Simulation summary

[DFT-r2SCAN] Cu3Au8Ga2 [P2/m]: Bader partial charge averaged over Cu sites = 0.35 e, Bader partial charge averaged over Au sites = -0.33 e, Bader partial charge averaged over Ga sites = 0.79 e
[r²SCAN+rVV10] Sr4SnS5 [I4]: band-gap shift per unit pressure = -106 meV/GPa, computed bandgap volume deformation potential αV = 5.47 eV, computed dE_g^dir/d ln V = 3.44 eV, bulk modulus = 51.7 GPa
[DFT-r2SCAN] monoclinic Ca2Cu [#12]: number of interstitial electrons per formula unit = 0.14
[DFT-r2SCAN] monoclinic Bi2O6Te [#14]: r2SCAN Eg w/o SOC = 4.07 eV
[r²SCAN + spin-orbit coupling] monoclinic C18H18OSi [#4]: r2SCAN Eg w/ SOC = 3.29 eV
[DFT-r2SCAN] trigonal LaP2Pd2Sr [#164]: avg. Im ε_inter for λ from 800 to 2500 nm = 11
[r²SCAN+rVV10] Rb2NaUTe4 [P2/m]: dNN(U–Te) = 2.93 Å, dNN(Na–Te) = 3.20 Å, dNN(Rb–Te) = 3.54 Å
[r²SCAN+rVV10] tetragonal Cu2MnTe4Zn [#121]: Bader partial charge averaged over Cu sites = 0.24 e, Bader partial charge averaged over Zn sites = 0.55 e, Bader partial charge averaged over Mn sites = 0.90 e, Bader partial charge averaged over Te sites = -0.48 e
[DFT-r2SCAN] tetragonal NdNi2P2 [#139]: unscreened plasma energy of the conduction electrons = 4.45 eV, minimum Drude plasma frequency over polarization directions = 4.21 eV, lowest plasmon excitation energy = 17.46 eV, solar absorptance of an opaque sample = 47 %, luminous transmittance of a 10 nm thick film = 31 %, energy width ΔE of the hyperbolic window = 0.00 eV
[DFT-r2SCAN] ScZrIrAg [F-43m]: Sc-3d N(EF) per eV per Sc atom = 0.59, Zr-4d N(EF) per eV per Zr atom = 1.24, Ir-5d N(EF) per eV per Ir atom = 0.49, Ag-4d N(EF) per eV per Ag atom = 0.11
[DFT-r2SCAN] orthorhombic AuGaInZr [#47]: D(EF) = 0.31 per eV per atom
[DFT-r2SCAN] orthorhombic Au2Si3Y2 [#63]: Y-4d N(EF) per eV per Y atom = 0.43, Au-5d N(EF) per eV per Au atom = 0.078, Si-3p N(EF) per eV per Si atom = 0.16
[DFT-r2SCAN] orthorhombic AgCu3Sc4 [#47]: D(EF) = 0.64 per eV per atom
[DFT-r2SCAN] Ta2Ru3Si2 [R3m]: shear elastic modulus = 111 GPa, Young's modulus E = 290 GPa, Poisson's ratio (μ) = 0.31, crystallographic density Dx = 11.2 g cm⁻³, bulk modulus = 249 GPa, elastic anisotropy index Aᵁ = 0.04
[r²SCAN shifted to the HSE06 gap] trigonal CuF6PdSr [#149]: no(589 nm) = 1.54, refractive index along the c axis at 589 nm = 1.50
[DFT-r2SCAN] trigonal AuCa6Ir [#163], recoil-free γ-ray resonance absorption by iridium-193: Ir Mössbauer isomer shift with respect to iridium metal = 2.88 mm/s
[DFT-r2SCAN] Ni3RhZn [P21/m]: mean Ni Bader volume = 11.0 Å^3, mean Rh Bader volume = 15.1 Å^3, mean Zn Bader volume = 10.5 Å^3
[r²SCAN+rVV10] triclinic C2H4CdN8O2 [#2]: n(Cd 4d) per atom summed over filled states = 10, Cd 4d-band center vs. VBM (occupied states) = -6.47 eV, n(C 2p) per atom summed over filled states = 2.3, C 2p-band center vs. VBM (occupied states) = -6.01 eV, n(O 2p) per atom summed over filled states = 5.1, O 2p-band center vs. VBM (occupied states) = -4.23 eV
[DFT-r2SCAN] RbScSiO4 [P21/m]: me* (DOS) = 2.5 m0, 300 K effective density of conduction-band states NC = 1e+20 cm^-3, energy offset of the second conduction band from the first = 0.22 eV, hole effective mass mp* = 3.4 m0, effective hole mass for density of states calculations = 9.4 m0, effective density of states in the valence band at 300 K = 7.3e+20 cm^-3
[DFT-r2SCAN] tetragonal Pd3Pt4Rh [#139]: unscreened plasma energy of the conduction electrons = 6.23 eV, minimum Drude plasma frequency over polarization directions = 5.68 eV, −ε1/ε2 at 633 nm = 1.0, solar absorptance of an opaque sample = 20 %, luminous transmittance of a 10 nm thick film = 17 %, energy width ΔE of the hyperbolic window = 0.00 eV
[DFT-r2SCAN] tetragonal AgORb [#139]: atomic volume = 24 Å3/atom [measured: volume = 23.74 Å³/atom (diffraction)]
[DFT-r2SCAN] tetragonal BaPdRhSi2 [#119]: imaginary dielectric function ε2 (interband only) at 3 eV = 7.7, imaginary dielectric function ε2 (interband only) at 5 eV = 6.0
[r²SCAN+U] tetragonal Ac2CrFeO6 [#123]: valence-band separation Ev1 − Ev2 within the VBM spin channel = 0.11 eV
[DFT-r2SCAN] Ruddlesden–Popper Al2Nd2O7Sr: conduction-band effective mass = 0.61 m0